DFT results

PET-OMat-S (machine-learned potential) gives YNi3 [Pm-3m, No. 221] a polycrystalline longitudinal elastic wave velocity v_l of 4.969 km/s, an aggregate shear-wave velocity V_S of 2.662 km/s and a Debye temperature from elastic constants of 365.3 K.
rigid-ion Morse (force field) predicts that Ni4TiSiO8 [F-43m, No. 216] has a polycrystalline longitudinal elastic wave velocity v_l of 7.578 km/s, an aggregate shear-wave velocity V_S of 4.129 km/s and a Debye temperature from elastic constants of 635.2 K.
DFT-PBE predicts that fcc Cu (remark: doubtful) has a polycrystalline longitudinal elastic wave velocity v_l of 4.893 km/s, an aggregate shear-wave velocity V_S of 2.428 km/s and a Debye temperature from elastic constants of 355.1 K. Experimentally, it has a longitudinal speed of sound of 4.62 km/s (ultrasonic), a transverse speed of sound of 2.27 km/s (298 K) and a Debye temperature of 343 K (calorimetric, low temperature).
DFT (LDA) gives beta-GaN a polycrystalline longitudinal elastic wave velocity v_l of 7.418 km/s, an aggregate shear-wave velocity V_S of 4.196 km/s and a Debye temperature from elastic constants of 621.7 K. As measured, GaN (P63mc) has a transverse speed of sound of 4.444 km/s (single crystal, average of measured single-crystal elastic constants) and a Debye temperature of 653 K (single crystal, from elastic constants, average of measured single-crystal elastic constants). As measured, GaN (wurtzite, P63mc) has a longitudinal speed of sound of 8 km/s.
SevenNet-0 (machine-learned potential) predicts that PbRuO3 [Pm-3m, No. 221] has a polycrystalline longitudinal elastic wave velocity v_l of 4.588 km/s, an aggregate shear-wave velocity V_S of 1.447 km/s and a Debye temperature from elastic constants of 209.6 K.
PET-OMat-S (machine-learned potential) gives CoSnF6 [Fm-3m, No. 225] a polycrystalline longitudinal elastic wave velocity v_l of 5.717 km/s, an aggregate shear-wave velocity V_S of 2.969 km/s and a Debye temperature from elastic constants of 388.4 K.
PET-OMat-S (machine-learned potential) predicts that Ac2ZnGe [Fm-3m, No. 225] (on the lattice of Ac2ZnSn) has a polycrystalline longitudinal elastic wave velocity v_l of 2.602 km/s, an aggregate shear-wave velocity V_S of 1.370 km/s and a Debye temperature from elastic constants of 143.1 K.
PET-OMAD-S (machine-learned potential) predicts that L12 PdCu3 has a polycrystalline longitudinal elastic wave velocity v_l of 4.866 km/s, an aggregate shear-wave velocity V_S of 2.348 km/s and a Debye temperature from elastic constants of 341.2 K. Measurements on PdCu3 (Fm-3m) find a Debye temperature of 323 K (calorimetric, disordered).
DFT-PBEsol predicts that NbP [P-6m2, No. 187] has a polycrystalline longitudinal elastic wave velocity v_l of 7.382 km/s, an aggregate shear-wave velocity V_S of 4.265 km/s and a Debye temperature from elastic constants of 564.6 K.
MACE-MPA-0 (machine-learned potential) predicts that fcc Ni (started as fcc) has a polycrystalline longitudinal elastic wave velocity v_l of 6.195 km/s, an aggregate shear-wave velocity V_S of 3.261 km/s and a Debye temperature from elastic constants of 489.3 K. Experimentally, it has a longitudinal speed of sound of 5.63 km/s (from measured elastic properties), a transverse speed of sound of 2990 m/s, or 2.99 km/s and a Debye temperature of 375 K (fcc, mean value).
MACE-MPA-0+D3(BJ) (machine-learned potential) predicts that zinc-blende ZnSe [F-43m] has a polycrystalline longitudinal elastic wave velocity v_l of 4.379 km/s, an aggregate shear-wave velocity V_S of 2.251 km/s and a Debye temperature from elastic constants of 264.6 K. Experimentally, it has a longitudinal speed of sound of 4.27 km/s (298 K), a transverse speed of sound of 2.46 km/s and a Debye temperature of 273 K.
PET-OMat-S (machine-learned potential) predicts that Ga4SbAs3 [P-43m] (on the lattice of In4SbAs3) has a polycrystalline longitudinal elastic wave velocity v_l of 3.513 km/s, an aggregate shear-wave velocity V_S of 2.459 km/s and a Debye temperature from elastic constants of 252.1 K.
MACE-MPA-0 (machine-learned potential) gives C15 NaAu2 a polycrystalline longitudinal elastic wave velocity v_l of 2.816 km/s, an aggregate shear-wave velocity V_S of 1.413 km/s and a Debye temperature from elastic constants of 170.7 K.
PET-OMat-S (machine-learned potential) gives rock-salt ZnTe [Fm-3m] a polycrystalline longitudinal elastic wave velocity v_l of 3.743 km/s, an aggregate shear-wave velocity V_S of 2.026 km/s and a Debye temperature from elastic constants of 232.8 K. When ZnTe (F-43m) is measured, the longitudinal speed of sound is 3.8 km/s (298 K). When ZnTe (sphalerite, F-43m) is measured, the Debye temperature is 226 K (0 K).
CHGNet 0.3.0 (machine-learned potential) gives fcc Ti a polycrystalline longitudinal elastic wave velocity v_l of 4.473 km/s, an aggregate shear-wave velocity V_S of 1.150 km/s and a Debye temperature from elastic constants of 150.7 K. In the lab, Ti (P63/mmc) shows a longitudinal speed of sound of 5.99 km/s (298 K), a transverse speed of sound of 3182 m/s (293 K) and a Debye temperature of 430 K (approximate).
PET-OMat-S (machine-learned potential) predicts that ZrN [Fm-3m, No. 225] (on the lattice of TiN) has a polycrystalline longitudinal elastic wave velocity v_l of 9.747 km/s, an aggregate shear-wave velocity V_S of 4.309 km/s and a Debye temperature from elastic constants of 680.8 K. Measurements on unstrained ZrN (B1, Fm-3m) find a Debye temperature of 515 K (calorimetric, computed per mole of metal atoms only, low-temperature specific heat).